DFT results

When Ni incorporated on the Zn sublattice in PtAu₂Zn in P4mm (1 out of 8) is calculated with r2SCAN+rVV10, the density of states within about 0.4 eV of the Fermi level is 0.334 states/eV per atom.

We ran HISS+SOC on a sheet of HfPt2S2Se4 in C2/m (1 layer) and found that its mean electron effective mass is 0.60 m_e.

We ran PBEsol on SrMnTeO₆ in P312 and found that its elastic constant C33 is 121.1 GPa, its elastic constant C44 is 43.16 GPa, its largest spin moment on one atom is 2.491 μB, its Poisson's ratio (Hill average) is 0.294, its longitudinal speed of sound in a polycrystal is 5.857 km/s and its transverse speed of sound in a polycrystal is 3.161 km/s.

When the (10-10) surface of MoIr3 in P63/mmc (4.7 Å film) is calculated with HSE06, the density of states within about 0.2 eV of the Fermi level is 0.751 states/eV per atom.

We ran PBEsol on Sr₆TeS₄Se in C2/m (remark: doubtful) and found that its mean electron effective mass is 0.40 m_e.

When Cd₂ZnS₂Te(100) surface in Imm2 (8.3 Å thick) is calculated with PBEsol, the ionization energy is 5.51 eV.

When Cu substituting for Zn in BeZnI4 in I222 (1 in 8) is calculated with EV93, the calculated widest gap near the Fermi level is 2.883 eV and the calculated gap between filled and empty levels is 0.385 eV.

We ran HSE06 on Ti₃TaC₂N₂(112̄0) surface in R3̄m (4.6 Å thick) and found that its work function is 3.66 eV.

We ran PBEsol on a neutral Ni-on-Co antisite in LaCoNi in P6̄m2 (24-atom supercell) (remark: doubtful: the average over energy may be far from the value at the Fermi level itself, and can even change the other way) and found that its density of states within about 0.4 eV of the Fermi level is 1.018 states/eV per atom.

When the neutral Br self-interstitial in KNaTeBr₆ in P312 (27-atom simulation cell, with respect to the elemental phases) is calculated with r2SCAN, the formation energy is 0.62 eV.

When post-perovskite MgGeO3 in Cmcm is calculated with HSE06, the calculated band gap is 4.81 eV. Experimentally, MgGeO3 (Pbca) has an optical gap of 5.68 eV (polycrystal, 295 K, diffuse reflectance).

We ran HSE06 on a neutral Zr-on-Ti antisite (site 2 of 2) in Hf₃Zr₃Ti₂N₈ in Cm (48-atom supercell) and found that its density of states within about 0.4 eV of the Fermi level is 0.295 states/eV per atom.

We ran MACE-MPA-0 (machine-learned potential) on Ga incorporated on the Si sublattice (site 4 of 4) in Si₇C₂Ge₅ in C2 (1 out of 21) and found that its substitution energy is 0.00 eV.

When Ni incorporated on the Zn sublattice in La₂FeZnC in P4/mmm (1 out of 6) is calculated with HSE06, the spin polarisation near the Fermi level is 11.07 % and the largest spin moment on one atom is 2.750 μB.

When AlB2-type VB₂(101̄1) surface in P6/mmm (7.8 Å thick) is calculated with HSE06 (remark: doubtful: it includes the strain energy of another functional's geometry), the surface energy is 2.23 J/m2.

We ran HISS on Mo2Ru3Si3Ge2 in P2/m and found that its density of states within about 0.4 eV of the Fermi level is 0.449 states/eV per atom.

We ran HSE12 on a (100)-cut slab of KNa₂VO₄ (~14 Å thick, indexed on the ordered crystal's axes) and found that its ionization energy is 7.55 eV.

When P incorporated on the Zn sublattice in kesterite-type Cu₂ZnSnS₄ (1 out of 4) is calculated with r2SCAN, the calculated widest gap near the Fermi level is 0.211 eV and the calculated gap between filled and empty levels is 0.000 eV.

We ran r2SCAN on Sc₄P₃Se in Pm3̄m and found that its density is 3.825 g/cm³, its mean distance to the nearest neighbour is 2.673 Å, its lattice constant a is 5.345 Å and its mean distance from P to its 6 nearest neighbours is 2.673 Å.

When a neutral Ba-site vacancy in BaSr₂S₃ in P3̄m1 (24-atom supercell) is calculated with LDA (remark: doubtful: the moment doesn't fit the electron count, so bands are partly filled on this k-mesh), the calculated widest gap near the Fermi level is 2.332 eV and the calculated gap between filled and empty levels is 0.000 eV.

When BiSeO in I4/mmm is calculated with r2SCAN, the lattice constant a is 3.994 Å and the lattice constant c is 15.54 Å.

We ran HSE06 on BaAg₂GeS₄(100) surface in I222 (10.0 Å thick) (remark: doubtful: a label or description may not fit the structure that was computed) and found that its electron affinity is 3.66 eV.

We ran r2SCAN+D3(BJ) on CdHg₃ZnTe₅(112̄0) surface in R3m (6.8 Å thick) (remark: doubtful: it includes the strain energy of another functional's geometry) and found that its surface energy is 0.31 J/m2.

We ran PBEsol on Ag incorporated on the Cu sublattice in CuAlTe₂ in I4̄2d (1 out of 8) and found that its substitution energy is 0.06 eV.

We ran MS0 on Sr₂Ti₂As₂OF₂(100) surface in I4/mmm (8.0 Å thick) and found that its electron affinity is 2.41 eV.

When a neutral Sn-site vacancy in SnZnSe₂ in P6₃mc (32-atom simulation cell, with respect to the elemental phases) is calculated with HSE06+D3(BJ) (remark: doubtful: it includes the strain energy of another functional's geometry), the formation energy is 2.37 eV.

When Sb incorporated on the Se sublattice (site 2 of 3) in Zn₆S₂Se₃Te in Cm (1 out of 9) is calculated with r2SCAN, the lattice constant a is 13.31 Å, the lattice constant b is 3.978 Å, the lattice constant c is 11.42 Å, the mean distance from the doped site to its 4 nearest neighbours is 2.545 Å and the change in volume per atom is 1.226 %.

When CaCu₂Al(101̄0) surface in P6₃/mmc (10.9 Å thick) is calculated with r2SCAN+D3(BJ)-ATM (remark: doubtful), the density of states within about 0.2 eV of the Fermi level is 0.404 states/eV per atom.

We ran PBEsol on Ca₂NH(110) surface in Fd3̄m (8.8 Å thick) and found that its ionization energy is 2.37 eV.

We ran rVV10 on a neutral Co-site vacancy in NbCoTe₂ in P3m1 (36-atom supercell) (remark: doubtful: the moment doesn't fit the electron count, so bands are partly filled on this k-mesh) and found that its net spin moment of the cell is 0.756 μB and its largest spin moment on one atom is 0.101 μB.

When ScZrIn(100) surface in I4mm (6.6 Å thick) is calculated with LDA, the calculated band gap is 0.00 eV.

When Pt₃TiTeSe₇ in Cm is calculated with rev-vdW-DF2, the density of states within about 0.4 eV of the Fermi level is 0.262 states/eV per atom.